Simulation summary

- demicheleite-(I) (bismuth sulfide iodide), (010) facet, thickness t = 8.4 Å: BLYP computed smallest direct gap 2.034 eV [expt.: bulk BiSI (Pnma): smallest direct gap 1.63 eV (room-temperature photoluminescence peak)]
- rhombohedral GaAlO3 (11-20) surface (R-3), thickness t = 9.9 Å: DFT (PBEsol) computed smallest direct gap 2.096 eV [expt.: GaAlO3 (alloy, R-3c): band gap 6.45 eV (film, XPS energy-loss onset)]
- 3R-molybdenum(IV) sulfide (R3m), nanosheet, layer count 5: hybrid DFT (HSE06) computed smallest direct gap 2.052 eV
- monoclinic InGaPAs (Cm): HSE06@PBE computed smallest direct gap 0.720 eV
- corundum-type gallia (0001) surface, thickness t = 6.7 Å: HSE06@PBE computed smallest direct gap 4.944 eV [expt.: bulk Ga2O3 (α (corundum), R-3c): smallest direct gap 5.3 eV]
- cubic BN (boron nitride) (F-43m): DFT (PBE) computed smallest direct gap 8.929 eV [expt.: BN (hexagonal layered, P63/mmc): smallest direct gap 6.36 eV (film, 300 K, photocurrent excitation spectroscopy)]
- KCl (potassium chloride), (110) slab, approximately 8 Å thick: DFT (r2SCAN) computed smallest direct gap 5.003 eV
- cubic K2S (dipotassium sulfide) (Fm-3m), (111) facet, thickness t = 8.5 Å: HSE06@PBE computed smallest direct gap 3.006 eV